Simulation summary

Within LDA, As2 K1 Pt2 (space group #139) (same cell size and shape as KCo<sub>2</sub>As<sub>2</sub>) is found to have a density of states within about 0.2 eV of the Fermi energy of 0.346 states/eV per atom.
MgZr2Rh (space group P4mm) (+0.5% uniaxial strain along [110]) was studied in r²SCAN, where its density of states within about 0.2 eV of the Fermi energy equals 0.464 states/eV per atom, its average band velocity magnitude at E<sub>F</sub> equals 4.221 10⁵ m/s, its strain energy E<sub>s</sub> equals 0.177 meV per atom and its applied uniaxial stress (σ > 0 for tension) equals 0.621 GPa.
Ag1 Ca1 Ge2 Pt1 (space group #119) was studied in GGA-PBEsol, where its density of states within about 0.2 eV of the Fermi energy equals 0.464 states/eV per atom, its arithmetic mean of the Voigt and Reuss shear moduli equals 28.27 GPa, its VRH Young's modulus equals 77.10 GPa, its single-crystal elastic constant C11 equals 141.2 GPa, its single-crystal elastic constant C12 equals 50.43 GPa and its single-crystal elastic constant C13 equals 81.24 GPa.
Within LDA, Fe2 Ga1 V1 (space group #225) is found to have a density of states within about 0.2 eV of the Fermi energy of 0.170 states/eV per atom and an average band velocity magnitude at E<sub>F</sub> of 2.242 10⁵ m/s.
Ge1 Nb1 Ta1 (space group #107) was studied in r²SCAN+SOC, where its density of states within about 0.2 eV of the Fermi energy equals 0.460 states/eV per atom and its average band velocity magnitude at E<sub>F</sub> equals 4.984 10⁵ m/s.
As1 Bi1 Lu2 (space group #166) (same cell size and shape as La<sub>2</sub>AsBi) was studied in HISS+SOC, where its density of states within about 0.2 eV of the Fermi energy equals 0.082 states/eV per atom.
Ca4 Mg1 (space group #87) was studied in r²SCAN, where its density of states within about 0.2 eV of the Fermi energy equals 1.073 states/eV per atom.
Fe2Pt3Ni (space group C2/m) was studied in LDA, where its density of states within about 0.2 eV of the Fermi energy equals 0.995 states/eV per atom, its electron spin polarization in an energy window around E<sub>F</sub> equals -48.04 % and its largest single-site spin moment (m<sub>max</sub>) equals 2.974 μ_B.
Within HSE, Cr7 Mo1 (space group #139) (+2% biaxial strain in (001), no Poisson relaxation) is found to have a density of states within about 0.2 eV of the Fermi energy of 0.356 states/eV per atom, a strain energy E<sub>s</sub> of 20.09 meV per atom and an average in-plane normal stress (+ tensile, − compressive) of 13.06 GPa.
When MnCoGe (hexagonal Ni2In-type, P63/mmc) is measured, the ordered moment is 2.4 μB (for Mn, NMR). hexagonal MnCoGe (under biaxial strain of +1.6% in the (10-10) plane) was studied in HSE, where its density of states within about 0.2 eV of the Fermi energy equals 0.347 states/eV per atom, its electron spin polarization in an energy window around E<sub>F</sub> equals -21.52 %, its largest single-site spin moment (m<sub>max</sub>) equals 4.006 μ_B, its strain energy E<sub>s</sub> equals 4.408 meV per atom and its average in-plane normal stress (+ tensile, − compressive) equals 3.187 GPa.
Ag1 Mg1 Pd1 Y1 (space group #216) was studied in r²SCAN, where its density of states within about 0.2 eV of the Fermi energy equals 0.622 states/eV per atom, its average band velocity magnitude at E<sub>F</sub> equals 6.222 10⁵ m/s, its isotropically averaged Drude plasma energy equals 6.109 eV and its direction-averaged ρλ equals 9.403 10⁻¹⁶ Ω m².
ordered MoAs<sub>0.5</sub>P<sub>0.5</sub> (space group #44) was studied in BEEF-vdW, where its density of states within about 0.2 eV of the Fermi energy equals 0.700 states/eV per atom and its average band velocity magnitude at E<sub>F</sub> equals 3.338 10⁵ m/s.
Ag4Zn2Ge (space group Cmmm) was studied in LDA, where its density of states within about 0.2 eV of the Fermi energy equals 0.192 states/eV per atom.
In the lab, FePd3 (Cu3Au type, Pm-3m) at ambient pressure shows an ordered moment of 2.7 μB (for Fe). L12 FePd3 (space group Pm-3m) (at 10 GPa) was studied in HSE, where its density of states within about 0.2 eV of the Fermi energy equals 0.348 states/eV per atom, its electron spin polarization in an energy window around E<sub>F</sub> equals -37.41 % and its largest single-site spin moment (m<sub>max</sub>) equals 3.809 μ_B.
Al1 Fe1 H6 (space group #148) was studied in GGA-PBEsol, where its density of states within about 0.2 eV of the Fermi energy equals 0.342 states/eV per atom, its electron spin polarization in an energy window around E<sub>F</sub> equals -100 %, its arithmetic mean of the Voigt and Reuss shear moduli equals 27.28 GPa, its VRH Young's modulus equals 69.97 GPa, its single-crystal elastic constant C11 equals 90.26 GPa and its single-crystal elastic constant C12 equals 30.35 GPa.
Within MS2, Al4 Rh1 Si2 Sr1 (space group #123) is found to have a density of states within about 0.2 eV of the Fermi energy of 0.196 states/eV per atom.
ZrAg2In (space group F-43m) was studied in rMS-RPBEl, where its density of states within about 0.2 eV of the Fermi energy equals 0.474 states/eV per atom and its average band velocity magnitude at E<sub>F</sub> equals 4.781 10⁵ m/s.
LuScAsTe (space group R3m) was studied in GGA-PBEsol, where its density of states within about 0.2 eV of the Fermi energy equals 0.481 states/eV per atom, its average band velocity magnitude at E<sub>F</sub> equals 3.952 10⁵ m/s, its arithmetic mean of the Voigt and Reuss shear moduli equals 50.72 GPa, its VRH Young's modulus equals 125.4 GPa, its single-crystal elastic constant C11 equals 134.3 GPa and its single-crystal elastic constant C12 equals 46.21 GPa.
Ag1 Ti1 (space group #51) (+2.4% biaxial strain in (010), no Poisson relaxation) was studied in HSE03, where its density of states within about 0.2 eV of the Fermi energy equals 0.673 states/eV per atom, its electron spin polarization in an energy window around E<sub>F</sub> equals -3.11 %, its largest single-site spin moment (m<sub>max</sub>) equals 1.335 μ_B and its average in-plane normal stress (+ tensile, − compressive) equals 5.189 GPa.
Cu7Ga (space group Fm-3m) was studied in vdW-DF3-opt1 (remark: doubtful: the k-mesh, or the interpolation on it, may be too coarse), where its density of states within about 0.2 eV of the Fermi energy equals 0.251 states/eV per atom.
MoNb2N3 (space group Cm) was studied in GGA-PBEsol, where its density of states within about 0.2 eV of the Fermi energy equals 0.343 states/eV per atom, its arithmetic mean of the Voigt and Reuss shear moduli equals 218.6 GPa, its VRH Young's modulus equals 543.2 GPa, its isotropically averaged Drude plasma energy equals 4.003 eV, its direction-averaged ρλ equals 13.87 10⁻¹⁶ Ω m² and its VRH Poisson's ratio equals 0.242.
Within GGA-PBEsol, Al2 Ca1 Pt3 (space group #191) is found to have a density of states within about 0.2 eV of the Fermi energy of 0.258 states/eV per atom, an arithmetic mean of the Voigt and Reuss shear moduli of 80.89 GPa, a VRH Young's modulus of 205.4 GPa, a single-crystal elastic constant C11 of 258.5 GPa, a single-crystal elastic constant C12 of 74.84 GPa and a single-crystal elastic constant C13 of 93.62 GPa.
Within vdW-DF-cx, Al3 Ru1 (space group #164) is found to have a density of states within about 0.2 eV of the Fermi energy of 0.562 states/eV per atom.
Within rev-vdW-DF2, Al1 Ba1 Si2 Zn1 (space group #119) is found to have a density of states within about 0.2 eV of the Fermi energy of 0.381 states/eV per atom.